First-principles data

We ran HSE06 on Sr2SnO4 (strontium orthostannate) in #138 and found that its HSE06 conduction-band complexity factor is 1, its smallest principal electron effective mass (HSE06) is 0.35 m_0, its me* (HSE06, heaviest direction) is 0.48 m_0, its minimum same-k energy spacing from the lowest conduction band to the next near the conduction band minimum in HSE06 is 0.65 eV, its assured electron complexity factor (HSE06) is 1 and its assured conduction-band density of states effective mass at the HSE06 level is 0.39 m_0. We ran r²SCAN on the (0001) surface of Ta6Al7 in R-3m and found that its r2SCAN-calculated hydrogen adsorption energy ΔE_H is -0.65 eV. We ran r²SCAN+rVV10 on the (102) surface of BaZnAsF in P4/nmm and found that its surface energy is 0.63 J m⁻². We ran the study of adsorption in HSE06+D4 (starting from r²SCAN+rVV10's structures) on the (110) facet of SnLa4Te3 in #139 and found that its adsorption energy of hydrogen from HSE06 with the D4 dispersion correction is -0.98 eV. We ran the study of adsorption in BEEF-vdW (on RPBE's structures) on the (10-10) facet of Ru2AlO6 in #150 and found that its standard deviation of the hydrogen adsorption energy over the BEEF-vdW ensemble is 0.19 eV, its standard deviation of the sulfur adsorption energy over the BEEF-vdW ensemble is 0.24 eV and its σ_BEEF-vdW(ΔE_ads(H) − ΔE_ads(S)) is 0.13 eV. We ran r²SCAN on the Cu interstitial (Cu(i)) in Co7Fe9 in #221 and found that its ΔV on adding one Cu atom is 20.1 Å³ and its M_tot(host cell + one Cu atom) − M_tot(host cell) is -1.14 μB. When B6P in R-3m is calculated with the study of doping limits (r²SCAN+rVV10, against HSE06's band edges), the n-type Fermi-level pinning position below the conduction band edge is 0.06 eV and the lowest Fermi level attainable by p-type doping, referenced to the VBM is -0.84 eV. When HgNa2SiTe4 in #5 is calculated with r²SCAN+rVV10, the bulk modulus B0 is 20 GPa. We ran r²SCAN on MgZnSi2Sb4 in I-4 and found that its enthalpy of formation is -0.06 eV/atom. As measured, ZnAl2S4 (Fd-3m) has a band gap of 3.42 eV (spinel). We ran HSE06 on spinel zinc thioaluminate and found that its calculated energy gap is 3.43 eV. We ran r²SCAN on PrPdSnH2 in P63/mmc and found that its cell volume per atom is 15.6 A^3/atom. We ran r²SCAN on AuBi15Lu16O48 in #146 and found that its enthalpy of formation is -2.47 eV/atom. When the (101) facet of CoHg11Mg4S16 in #121 is calculated with r²SCAN+rVV10 (remark: perhaps lowered by a distortion), the surface energy is 0.66 J m⁻². When the (001) surface of Pr2MgIr2 in Immm is calculated with r²SCAN (remark: on (001), with the saddle 2.33 eV below the gas), the DFT-r2SCAN reaction barrier for CO2 dissociation starting from the free molecule and clean surface is 0.00 eV. When Zn3Al2S6 in R3 is calculated with r²SCAN+rVV10, the enthalpy of formation is -1.09 eV/atom. As measured, ZnO (P63mc) has a volume of 11.90 Å³/atom (298 K, diffraction). When B1 zinc oxide is calculated with r²SCAN, the cell volume per atom is 9.7 A^3/atom. When the (112) facet of CaMgSi (calcium magnesium silicide) in #62 is calculated with r²SCAN, the surface energy is 0.95 J m⁻². When a neutral W vacancy (V(W)) in Y2WO6 (yttrium oxytungstate) in #13 is calculated with r²SCAN, the M_tot(with vacancy) − M_tot(pristine) is 0.00 μB. When Ir3Ca5O12 in #189 is calculated with r²SCAN (remark: the magnetic order is undecided), the net spin moment is 0.08 Bohr magnetons per atom. When LaNb3O9 in C2/m is calculated with HSE06, the net spin moment is 0.00 Bohr magnetons per atom. When the (11-21) facet of InPdY in #189 (slab: large) is calculated with RPBE, the ΔE_O (RPBE) is -2.022 eV. When Fe2TaB2 in #127 is calculated with r²SCAN, the cell volume per atom is 10.2 A^3/atom. We ran r²SCAN on AlPd4Ge3 in #8 and found that its cell volume per atom is 16.3 A^3/atom. When Y2O2Se (yttrium oxyselenide) in #164 is calculated with G0W0 from r²SCAN, the one-shot GW band gap is 3.93 eV. We ran r²SCAN on Bi4Cu4W7O32S in #1 and found that its volumetric mass density is 7.64 g cm⁻³, its formation energy ΔEcp relative to the most competing phases is 71 meV/atom, its cohesive energy (E_coh) is 5.41 eV/atom and its D(EF) is 0.23 per eV per atom. When Ca2ZrO4 in Pbam is calculated with the study of doping limits (r²SCAN, against HSE06's band edges), the n-type Fermi-level pinning position below the conduction band edge is 0.35 eV and the lowest Fermi level attainable by p-type doping, referenced to the VBM is 1.55 eV. When inverse Heusler CoFe2Si in #216 is calculated with r²SCAN, the bulk modulus B0 is 216 GPa. When the (010) facet of BaSiN2 in #64 is calculated with the study of adsorption in HSE06+D4 (starting from r²SCAN's structures), the adsorption energy of oxygen from HSE06 with the D4 dispersion correction is 1.21 eV, the adsorption energy of sulfur from HSE06 with the D4 dispersion correction is -0.87 eV and the oxygen adsorption energy minus sulfur adsorption energy using HSE06 with the D4 dispersion correction is 2.076 eV. We ran scattering in proportion to the density of states in r²SCAN with spin-orbit coupling on Hg2MgTe3 in #9 (temperature: 300, doping: 20) and found that its thermoelectric power for 10²⁰ holes/cm³ at 300 K in the DOS scattering model is 71 μV/K. We ran r²SCAN+U on Ca7Ni12VO32 in P1 and found that its enthalpy of formation is -1.59 eV/atom. When zinc-blende cadmium sulfide in #216 is calculated with a search for surface states (r²SCAN), the calculated extent of unoccupied surface states into the band gap is 0.00 eV, the calculated intrusion of filled surface bands into the bulk gap is 0.01 eV and the calculated energy range of the band gap covered by surface states is 0.01 eV. We ran r²SCAN on Hf2Co3Ni4 in C2/m and found that its bulk modulus B0 is 198 GPa.